Simulation summary

crystal; symmetry; functional; remark; result; experiment
KTmS2; R-3m; hybrid DFT (HSE06); 4f levels left out; calculated lowest direct bandgap 4.20 eV; -
LiTiPtIn; F-43m, no. 216; optB86b-vdW; -; formation energy from the elements -0.7 eV/atom; -
BeVO2(AsO4); Fdd2, no. 43; DFT (r2SCAN); -; volume per atom 15 Å3/atom; -
KV2O4; P21/m, no. 11; r²SCAN+U; -; formation energy from the elements -2.4 eV/atom; -
SiC; Cmc21; DFT-PBE; -; volume per atom 11 Å3/atom; SiC (R3m): volume = 10.36 Å³/atom (diffraction)
Cu2MgO4; I41/a, no. 88; DFT (LDA); -; formation energy from the elements -1.4 eV/atom; -
MgSiO2(OH)2; P21/c, no. 14; DD-r²SCANH; -; DD-r2SCANH minimum direct gap minus fundamental gap 0.00 eV; -
K2CrO2; Immm, no. 71; DFT (r2SCAN); -; "density 3.27 g/cm³; atomization energy per atom 3.74 eV/atom"; -